Simulation summary

When Pb3Zn3SeTe5 (space group No. 156) (at 1.5 GPa) is calculated with LDA, the cell volume per atom is 31 Å3/atom.
We ran PET-OMat-S (machine-learned potential) on CrMn2Ni (space group No. 123) (under uniaxial strain of +0.75% in the [100] direction) and found that its cell volume per atom is 12 Å3/atom.
We ran WC on B2 IrAl (space group Pm-3m) (+2.25% biaxial strain in the (110) plane) and found that its cell volume per atom is 14 Å3/atom.
We ran optB86b-vdW on PbGe7 (space group No. 115) and found that its cell volume per atom is 26 Å3/atom.
We ran PET-MAD-S 1.6 (machine-learned potential) on ZrV2N (space group No. 129) and found that its cell volume per atom is 13 Å3/atom.
When Na3AgCl3Br (space group No. 221) is calculated with r2SCAN, the cell volume per atom is 23 Å3/atom.
When SrCaPt2Mg (space group No. 44) is calculated with PET-MAD-S 1.6 (machine-learned potential), the cell volume per atom is 23 Å3/atom.
We ran SevenNet-0 (machine-learned potential) on CoPdP (space group No. 129) and found that its cell volume per atom is 13 Å3/atom.
When MgScPtCu (space group F-43m) is calculated with LDA, the cell volume per atom is 15 Å3/atom.
We ran r2SCAN+SOC on CaPtPb2O6 (space group No. 65) and found that its cell volume per atom is 14 Å3/atom.
When BaAsO3 (space group R3m) is calculated with MACE-MPA-0 (machine-learned potential), the cell volume per atom is 19 Å3/atom.
We ran r2SCAN on Ba2SrSc4O9 (space group No. 166) and found that its cell volume per atom is 14 Å3/atom.
When LaZrBi (space group No. 129) is calculated with PBEsol, the cell volume per atom is 28 Å3/atom.
We ran MACE-MPA-0 (machine-learned potential) on In4BAs2PSb2 (space group No. 8) ((001) biaxial strain, ε = -2.4%) and found that its cell volume per atom is 27 Å3/atom.
When KRuF6 (potassium hexafluororuthenate(V)) (space group No. 149) is calculated with SevenNet-0 (machine-learned potential), the cell volume per atom is 20 Å3/atom.
When Mo2CSi (space group No. 194) is calculated with PET-OMAD-S (machine-learned potential), the cell volume per atom is 13 Å3/atom.
We ran PBEsol on Si3Ge11 (space group R3m) and found that its cell volume per atom is 22 Å3/atom.
We ran HSE06 on Sr2Mg5Ga3 (space group Amm2) and found that its cell volume per atom is 26 Å3/atom.
We ran PET-OMat-S (machine-learned potential) on ordered Hf0.5Zr2Ti0.5Sn (space group No. 12) and found that its cell volume per atom is 22 Å3/atom.
We ran r2SCAN on RuAl5 (space group No. 47) and found that its cell volume per atom is 15 Å3/atom.
We ran PET-MAD-S 1.6 (machine-learned potential) on ordered In0.5Al0.5P0.5Sb0.5 (space group No. 25) (at 2 GPa) and found that its cell volume per atom is 26 Å3/atom.
We ran BEEF-vdW on hcp indium (space group No. 194) and found that its cell volume per atom is 29 Å3/atom. Experimentally, In (I4/mmm) has a volume of 26.02 Å³/atom (diffraction).
When HfZrC (space group No. 156) is calculated with LDA, the cell volume per atom is 16 Å3/atom.
When half-Heusler NaCdAs is calculated with HSE06, the cell volume per atom is 23 Å3/atom. As measured, NaCdAs (Pnma) has a volume of 22.71 Å³/atom (diffraction).
When TaNb2W2Mo (space group No. 65) is calculated with HSE06, the cell volume per atom is 17 Å3/atom.
When Sc2CdGa3 (space group No. 156) is calculated with optB88-vdW, the cell volume per atom is 19 Å3/atom.
We ran PET-OMat-S (machine-learned potential) on InAlB2Sb4 (space group Pmm2) and found that its cell volume per atom is 25 Å3/atom.
When Cd2Hg4STe5 (space group No. 156) (under uniaxial strain of +1% in the [1-100] direction) is calculated with SOGGA, the cell volume per atom is 33 Å3/atom.
When SnSi2O6 (space group No. 46) is calculated with PBEsol, the cell volume per atom is 15 Å3/atom.
When ordered Ba0.2Sr0.2Ca0.6Te (space group No. 8) is calculated with PET-OMAD-S+D3(BJ) (machine-learned potential), the cell volume per atom is 32 Å3/atom.
When Ga5AlPAs5 (space group No. 156) is calculated with r2SCAN, the cell volume per atom is 22 Å3/atom.
When AuCa (space group Cmcm) is calculated with WC, the cell volume per atom is 27 Å3/atom.